Compound	Space group	Case	Theory	Remark	Result	measured
SnVS4	-	2D slab	BLYP	-	vacuum work function 5.81 eV	-
BaPbZr2O6	Amm2	-	GGA-PBE	-	electron effective mass 0.64 m_0	-
orthorhombic HfF2I2	Cmmm	at 1.5 GPa	DFT-LDA	-	hole conductivity effective mass (directional harmonic mean) 0.614 m_0	-
orthorhombic AgNO2	Imm2	-1.2% strain applied along the [100] axis	r2SCAN+D3(BJ)	-	lowest optical-branch frequency at the BZ center (negative for an imaginary mode) 36.27 cm⁻¹	-
NbTaPdS6	-	2D slab	GGA-PBE	-	vacuum work function 5.53 eV	-
tetragonal Tl2CaSi2	P4mm	-0.5% equibiaxial strain in (110)	revPBE+D3(BJ)	doubtful	near-Fermi-level density of states (DOS, window half-width ≈ 0.2 eV) 0.251 states/eV per atom	-
triclinic Ni3Mn2V4O18	P-1	-	r²SCAN	-	largest local spin magnetic moment μ_spin 2.860 μB	-
tetragonal TiS	P4/nmm	constrained to the ZrS lattice	GGA-PBE	-	near-Fermi-level density of states (DOS, window half-width ≈ 0.2 eV) 1.011 states/eV per atom; average electron speed at the Fermi level 3.619 10⁵ m/s; polarization-averaged intraband plasma energy 5.095 eV; ab-plane unscreened plasma frequency 6.162 eV; intraband plasma frequency ωp (E ∥ c) 1.386 eV; orientationally averaged ρλ figure of merit 8.696 10⁻¹⁶ Ω m²	-
tetragonal Mg2Sb	I4/mmm	-	GGA-PBEsol	-	lowest optical-branch frequency at the BZ center (negative for an imaginary mode) 62.85 cm⁻¹	-
trigonal Sn2CdAu	P-3m1	-	r²SCAN	-	near-Fermi-level density of states (DOS, window half-width ≈ 0.2 eV) 0.348 states/eV per atom	-
TiVSe2Te2	-	sheet, +2% biaxial strain in its plane	PW91	-	theoretical bandgap 0.00 eV	-
monoclinic ordered Sn0.375Si0.625	C2/c	-	PBE0	-	theoretical bandgap 1.61 eV	-
hexagonal CrHfN2	P-6	-	PET-OMat-S (machine-learned potential)	not the ground state	G_Hill 104.8 GPa; VRH-averaged elastic modulus E 272.5 GPa; elastic modulus C11 372.1 GPa; elastic modulus C12 204.7 GPa; elastic modulus C13 116.3 GPa; elastic modulus C33 427.8 GPa	-
rhombohedral ordered Sc0.5Ga0.5N	R-3m	-	PET-OMat-S (machine-learned potential)	-	volume 10.7 A^3/atom	-
orthorhombic Sn8CuPd	C222	-	GGA-PBE	doubtful: it includes the strain energy of another functional's geometry	formation enthalpy -0.10 eV per atom	-
cubic CdS	F-43m	-	HSE06@PBE	-	theoretical Eg (direct) 2.018 eV	band gap 2.42 eV (sphalerite, 298 K)
tetragonal VPO5	P4/nmm	-	GGA-PBEsol	doubtful	energy relative to the C2/c phase -35.48 meV per atom	-
WSSe	P-3m1	-1.5% uniaxial strain along [11-20]	optB88-vdW	-	strain energy per atom 2.815 meV per atom; uniaxial stress (tension positive) -3.118 GPa	-
Ga2O3	Pna21	on the lattice of Al2O3	GGA-PBEsol	-	theoretical Eg (direct) 3.379 eV	unstrained Ga2O3 (ε (κ), Pna21): smallest direct gap 4.9 eV
rhombohedral C4Si	R-3m	-	GFN1-xTB (tight binding)	-	volume 7.7 A^3/atom	-
MgAl2S4	-	sheet	SevenNet-l3i5 (machine-learned potential)	-	mean 2D Young's modulus 97.92 N/m	-
monoclinic FeAgRb4F8	C2/m	-1% strain applied along the [010] axis	GGA-PBEsol	not the ground state	volume 18.2 A^3/atom	-
D022 VAl3	I4/mmm	+2.4% biaxial strain in the (001) plane	PET-MAD-S 1.6 (machine-learned potential)	-	strain energy per atom 16.82 meV per atom; avg. in-plane stress (+ = tension) 7.505 GPa	-
CuPt-ordered Ga0.5Al0.5As	-	-	PET-OMat-S (machine-learned potential)	-	volume 23.7 A^3/atom	-
rhombohedral FeMnC2O6	R-3	+3% equibiaxial strain in (0001)	GGA-PBE	-	volume 10.5 A^3/atom	-
α2-GaTi3	-	-	r²SCAN	doubtful	near-Fermi-level density of states (DOS, window half-width ≈ 0.2 eV) 0.648 states/eV per atom	-
orthorhombic Al2In5PAs6	Imm2	-	DFT-LDA	doubtful: it includes the strain energy of another functional's geometry	formation enthalpy -0.27 eV per atom	-
Mn2Ir2O7	Fd-3m	-	PBE+U	-	magnetic moment 0.80 μB per atom	-
trigonal InYN2	P-3m1	at 8 GPa	DFT-LDA	-	theoretical bandgap 0.69 eV	-
Au3Cu	Pm-3m	+1.5% biaxial strain in the (001) plane	PBEsol+D3(BJ)	-	near-Fermi-level density of states (DOS, window half-width ≈ 0.2 eV) 0.241 states/eV per atom; average electron speed at the Fermi level 9.086 10⁵ m/s; strain energy per atom 2.246 meV per atom; avg. in-plane stress (+ = tension) 1.709 GPa	-
hexagonal ordered W0.75Mo0.25S2	P-6m2	[1-100]–[0001] shear strain: +2.25%	PBE+D3(BJ)	-	theoretical Eg (direct) 1.495 eV	W0.75Mo0.25S2 (alloy, P63/mmc): optical gap 1.9 eV (1 layer, reflectance contrast at room temperature)
trigonal AlYScN3	P3m1	-	GGA-PBE	-	volume 11.6 A^3/atom	-